First-principles data

DFT (r2SCAN) run on B5PAs3Sb in R3m, +2% biaxial strain in the (10-10) plane finished: average volume per atom = 14.7 Å³ per atom
r²SCAN+D3(BJ) run on C14H16Cl2N2O6 in P-1, triclinic, at 0.5 GPa finished: average volume per atom = 9.1 Å³ per atom [experiment: C14H16Cl2N2O6 (P-1) at ambient pressure: volume = 9.91 Å³/atom (180 K, diffraction)]
r²SCAN+D3(BJ)-ATM run on Rb2SiSb2 in Ibam, orthorhombic, +0.5% biaxial strain in the (010) plane finished: average volume per atom = 38.8 Å³ per atom
PET-OMAD-S (machine-learned potential) run on HfZr2Mg3 in I4/mmm finished: average volume per atom = 20.9 Å³ per atom
PET-OMat-S (machine-learned potential) run on Zr4C in Pm-3m, cubic finished: average volume per atom = 19.7 Å³ per atom
r²SCAN+D3(BJ) run on InHgTeI in P3m1, trigonal, -0.8% biaxial strain in the (0001) plane finished: average volume per atom = 36.4 Å³ per atom
CHGNet 0.3.0 (machine-learned potential) run on Co6CuAg in Pmm2, at 10 GPa finished: average volume per atom = 11.3 Å³ per atom
DFT (r2SCAN) run on Hg2Zn3MgTe6 in C2, monoclinic, -0.8% biaxial strain in the (001) plane finished: average volume per atom = 31.4 Å³ per atom